First-principles data

Task: estimate the revTPSS result for hexagonal La₆ZnSi₂ (P6̄2m, #189).
Answer: formation energy -0.43 eV/atom

Q: What does r2SCAN give for sodalite-type Ca₄Al₆O₁₃?
A: The formation energy is -3.28 eV/atom.

Q: What does r2SCAN+U give for cubic Y₃VO₆ (Ia3̄, #206)?
A: The formation energy is -3.53 eV/atom.

Q: What does r2SCAN+rVV10 give for orthorhombic Nb₃C₂ (Fddd, #70)?
A: The formation energy is -0.65 eV/atom.

Q: What does r2SCAN give for Lu2CoGe6 (Amm2)?
A: The formation energy is -0.40 eV/atom.

Task: estimate the r2SCAN result for cubic Sm₄IrTl (F4̄3m, #216).
Answer: formation energy -0.58 eV/atom

Task: estimate the r2SCAN result for B2 CoAl (Pm3̄m, #221).
Answer: formation energy -0.54 eV/atom
Experimentally, CoAl (Pm-3m) has a formation enthalpy of -108 kJ/mol (give or take 0.03, by calorimetry, though another measurement gave -0.694 eV).

Task: estimate the r2SCAN result for K2TiO3 (Cmcm).
Answer: formation energy -2.65 eV/atom
In the lab, K2TiO3 (Cmcm) shows a formation enthalpy of -1610 kJ/mol.

Task: estimate the r2SCAN result for tetragonal ScZrAs₂ (I4₁/amd, #141).
Answer: formation energy -1.46 eV/atom

Task: estimate the r2SCAN result for NbPd6Tl (P4/mmm).
Answer: formation energy -0.38 eV/atom

Q: What does r2SCAN give for cubic SrPb₃ (Pm3̄m, #221)?
A: The formation energy is -0.45 eV/atom.

Task: estimate the r2SCAN+rVV10 result for tetragonal RbLaSi(CN₂)₄ (I4̄, #82).
Answer: formation energy -0.64 eV/atom

Q: What does r2SCAN give for tetragonal CaAu₂Si₂ (I4/mmm, #139)?
A: The formation energy is -0.51 eV/atom.

Task: estimate the r2SCAN+rVV10 result for rhombohedral Pr₄Te₃Se (R3̄m, #166).
Answer: formation energy -1.81 eV/atom

Task: estimate the r2SCAN result for monoclinic AgAuSe₂ (P2₁/c, #14).
Answer: formation energy -0.12 eV/atom

Task: estimate the r2SCAN result for hexagonal AlSe (P6₃/mmc, #194).
Answer: formation energy -0.84 eV/atom